First-principles data

formula & space group & case & functional & remark & highest-frequency Γ mode without LO–TO splitting [cm⁻¹] & measured \\
\hline
Rb2CsKAg4S4 & C2/m & (100)-plane biaxial strain: +2%, cell clamped out of plane & PBEsol & without LO-TO splitting & 253 & - \\
ScCo4Zn & F-43m & - & PBEsol & without LO-TO splitting & 379 & - \\
Ag4SSe & P4mm & - & MACE-MPA-0 (machine-learned potential) & without LO-TO splitting & 276 & - \\
NaCuC2 & P4/mmm & - & LDA+SOC & without LO-TO splitting & 1999 & - \\
Co4N & Pm-3m & +0.8% biaxial strain in the (001) plane & r2SCAN & without LO-TO splitting & 689 & - \\
Ga2GeSe & I-42d & under an applied pressure of 8 GPa & HSE06 & without LO-TO splitting & 331 & - \\
NbAs & I41md & - & r2SCAN & without LO-TO splitting & 268 & highest zone-centre phonon 275 cm⁻¹ (body-centred tetragonal, non-centrosymmetric (C4v), single crystal, 300 K, Raman spectroscopy) \\
AuBO2 & C2/c & - & HSE06+D3 & without LO-TO splitting & 1248 & - \\
kesterite Cu2ZnSnS4 & - & +3% strain applied along the [001] axis & PBEsol & without LO-TO splitting & 337 & unstrained Cu2ZnSnS4 (I-4): highest zone-centre phonon 352 cm⁻¹ (single crystal, polarised Raman scattering) \\
GeTe2 & Fdd2 & +1.5% (001) biaxial strain & PBEsol & without LO-TO splitting & 248 & - \\
PbGe2Si5 & I-42m & - & r2SCAN & without LO-TO splitting & 485 & - \\
In2TeS4 & C2/m & -2.25% biaxial strain in the (001) plane & rVV10 & without LO-TO splitting & 330 & - \\
ScZrRh2 & Fm-3m & - & SevenNet-l3i5 (machine-learned potential) & without LO-TO splitting & 218 & - \\
PdAg & C2/m & - & r2SCAN & without LO-TO splitting & 199 & - \\
SrMgAgSn2 & I-4m2 & uniaxially strained by +3% along [001], zero transverse strain & SevenNet-l3i5 (machine-learned potential) & without LO-TO splitting & 195 & - \\
HfSn2SSe5 & P3m1 & - & r2SCAN+rVV10 & without LO-TO splitting & 322 & - \\